DFT results

PET-OMAD-S (machine-learned potential) gives monoclinic Ba3SrMg2Si4O14 [Cm] (+3% axial strain in the [010] direction) a volume of 15.0 Å³/atom. rVV10 predicts that trigonal W2VTe4Se2 [P3m1] has a largest local magnetic moment (spin contribution) of 1.076 Bohr magnetons. revTPSS predicts that Hf4Si2AsS [P-6m2] has a near-Fermi-level density of states (DOS, window half-width ≈ 0.2 eV) of 0.339 states/eV per atom. DFT (PBEsol) predicts that rhombohedral PuB2C [R-3m] (+1.5% biaxial strain parallel to (10-10)) has a unit-cell parameter c of 10.77 Å, a density ρ of 10.34 g/cm³, a mean nearest-neighbor separation of 1.741 Å, a shortest B nearest-neighbour distance of 1.486 Å, a longest center-to-vertex distance in the B coordination polyhedron of 1.499 Å and a lattice strain perpendicular to the (10-10) planes of -0.573 %. When unstrained PuB2C (ThB2C-type rhombohedral, R-3m) is measured, a = 6.509, c = 10.818 Å (single crystal, 295 K, hexagonal setting, single-crystal X-ray diffraction). TM gives orthorhombic ordered Ta0.5Nb0.5N [Pmma] a near-Fermi-level density of states (DOS, window half-width ≈ 0.2 eV) of 0.182 states/eV per atom. PET-OMat-S (machine-learned potential) gives tetragonal Ba2Mg4PbSn3 [P-4m2] a lowest zone-center optical phonon frequency (negative if imaginary) of 29.97 1/cm. WC gives hexagonal Sc3CoIn [P63/mmc] (remark: doubtful: it includes the strain energy of another functional's geometry) a formation energy of -0.37 eV per atom. PET-MAD-S 1.6 (machine-learned potential) predicts that trigonal InScPt2Ga2 [P-3m1] has a lowest zone-center optical phonon frequency (negative if imaginary) of 31.91 1/cm. DFT (r2SCAN) predicts that rhombohedral Hf5Al2N3 [R-3m] (-1% axial strain in the [11-20] direction) has a unit-cell parameter c of 51.00 Å, a density ρ of 11.15 g/cm³, a mean nearest-neighbor separation of 2.373 Å, a shortest Hf nearest-neighbour distance of 2.226 Å, a longest center-to-vertex distance in the Hf coordination polyhedron of 2.287 Å and a strain averaged over the two transverse directions of 0.224 %. DFT (PBEsol) gives tetragonal Nb5MoCo4 [P4/mmm] a formation energy of -0.03 eV per atom. DFT-LDA gives orthorhombic Ta12RhAuSb2 [Pmm2] (+1.6% equibiaxial strain in (001), other strain components zero) a near-Fermi-level density of states (DOS, window half-width ≈ 0.4 eV) of 0.867 states/eV per atom. DFT-LDA gives Co2Pt2Ni3 [C2/m] (+1.6% uniaxial strain along [010]) a near-Fermi-level density of states (DOS, window half-width ≈ 0.2 eV) of 1.176 states/eV per atom, a spin polarization ratio near the Fermi energy of -59.89 % and a largest local magnetic moment (spin contribution) of 1.704 Bohr magnetons. vdW-DF3-opt2 predicts that monoclinic Ga3Al3Sb2PAs3 [Cm] (under uniaxial strain of +3% in the [100] direction, other dimensions fixed) has a calculated E_g^dir of 0.747 eV. DFT (PBEsol) gives hexagonal BaMn4O7 [P63/m] (remark: not the ground state) a largest local magnetic moment (spin contribution) of 3.631 Bohr magnetons. vdW-DF2 predicts that Ca3GeO5 [P-43m] (-0.5% biaxial strain in the (001) plane) has a strain energy E_s of 0.205 meV/atom and a mean biaxial stress (tension positive) of -0.400 GPa. hybrid DFT (HSE06) gives monoclinic C3H9Br2IS [C2/c] (at 2 GPa) a relative volume variation of -21.00 %. DFT (r2SCAN) predicts that hexagonal BaAu2Si [P63/mmc] (at the lattice parameters of BaNi2Si) has a near-Fermi-level density of states (DOS, window half-width ≈ 0.2 eV) of 0.399 states/eV per atom, a G_Hill of 45.70 GPa, a VRH-averaged elastic modulus E of 126.0 GPa, a C11 of 249.4 GPa, a C12 of 144.1 GPa and a C13 of 149.1 GPa. hybrid DFT (HSE06) gives tetragonal VIrGe [P-42m] a formation energy of -0.47 eV per atom. DFT (PBEsol) gives orthorhombic FeNi5 [Pmmm] (shear strain of +2.25% between the [001] and [010] directions) a mean nearest-neighbor separation of 2.437 Å, a shortest Fe nearest-neighbour distance of 2.442 Å and a longest center-to-vertex distance in the Fe coordination polyhedron of 2.481 Å. vdW-DF-cx predicts that C16H8Te3 [P212121] (remark: doubtful: it includes the strain energy of another functional's geometry) has a formation energy of 0.26 eV per atom. GW (G0W0@PBE) predicts that cubic NaH (sodium hydride) [Fm-3m] has a calculated electronic band gap of 6.12 eV. PET-OMat-S (machine-learned potential) predicts that Ag4Au5Zn [P2/m] (remark: without LO-TO splitting) has a highest phonon wavenumber at q = 0 (without LO–TO splitting) of 166 1/cm. r2SCAN+rVV10 gives NbMoTe4 [Amm2] (-1.6% uniaxial strain along [100]) a calculated electronic band gap of 0.00 eV. r2SCAN+D3(BJ) gives tetragonal CuAs2O4 (copper(II) metaarsenite) [P42/mbc] (+1.5% biaxial strain parallel to (110)) a largest local magnetic moment (spin contribution) of 0.679 Bohr magnetons, a strain energy E_s of 2.252 meV/atom and a mean biaxial stress (tension positive) of 1.892 GPa.